Formula, Symmetry, System, Method, Remark, Result, observed
rhombohedral Sb2Te3, #166, -, LDA, -, mean atomic volume 30.7 Å^3/atom, "volume 31.97 Å³/atom (302 K, diffraction)"
tetragonal intermetallic BaPtIn3, #107, -, "the Boltzmann equation for a metal (r²SCAN, scaled by Ziman's formula, with PBEsol's spin-orbit correction)", -, "phonon-limited resistivity at 77 K from the Ziman formula (r2SCAN, including any spin-orbit correction) 5.30 μΩ·cm", -
orthorhombic intermetallic LaSnBi, #63, (130) surface, r²SCAN+rVV10, -, vacuum work function 3.78 eV, -
tetragonal gadolinium vanadium oxide (GdVO4), #141, -, Boltzmann equation in the hybrid HSE06, -, mean frequency-normalised phonon linewidth at 300 K from HSE06 Boltzmann transport 1.91 %, -
monoclinic bismuth scandium sulfide (BiSc3S6), #11, -, r²SCAN+rVV10, -, formation energy from the elements -1.74 eV/atom, -
MgS2O7, P-1, -, r²SCAN, -, calculated Eg 6.62 eV, -
orthorhombic (NO2)SbF6, #65, -, rev-vdW-DF2, -, magnetic moment 0.00 μB per atom, -
As2TeSe2, C2/m, -, perturbation theory (r²SCAN), -, electronic dielectric constant supplied to AMSET 17.5, -
clinopyroxene LiGe2VO6, -, -, Boltzmann equation in r²SCAN, without scattering by spins, "κph anisotropy ratio (max/min, 300 K, r2SCAN-BTE) 1.26; κ_lat along the lowest-conductivity axis (T = 300 K, BTE, r²SCAN) 3.33 W/(m·K); r²SCAN-calculated mean κph at 300 K 3.89 W/(m·K)", -
strontianite (SrCO3), -, -, strained cells' stresses (r²SCAN), -, longitudinal modulus CL as entered in AMSET 109 GPa, -
MnP-type WP, Pnma, -, r²SCAN, -, mean atomic volume 14.5 Å^3/atom, volume 14.39 Å³/atom (diffraction)
trigonal lanthanum iridium oxide (LaIr2O6), #162, -, r²SCAN, -, bulk modulus B0 151 GPa, -
orthorhombic magnesium tin oxide (MgSn2O3), #63, -, r²SCAN+rVV10, -, "BTE-calculated LTC along the a axis at 300 K using r2SCAN 2.27 W/(m·K); lattice thermal cond. κ_latt ∥ b (T = 300 K, r2SCAN, Boltzmann eq.) 6.37 W/(m·K); lattice thermal conductivity along the c axis at 300 K (BTE, r2SCAN) 11.77 W/(m·K); κ-weighted median phonon MFP (r2SCAN, BTE, 300 K) 33.1 nm; average lattice thermal conductivity κL at 300 K without isotope scattering (Boltzmann transport equation, r2SCAN) 6.92 W/(m·K); Γ_4ph/Γ_total of heat-carrying phonons at 300 K (r2SCAN, BTE) 7.3 %", -
hexagonal rhenium carbide (Re2C), #194, -, r²SCAN, -, shear modulus μ 282 GPa; Young's modulus of elasticity 693 GPa, -
delta-SrSiO3, -, -, PBE0, -, mean atomic volume 14.3 Å^3/atom, "SrSiO3 (C2/c): volume 14.92 Å³/atom (293 K, diffraction)"
tetragonal Ga2SiTe, #122, (211) surface, r²SCAN, -, surface energy σ 0.72 J m⁻², -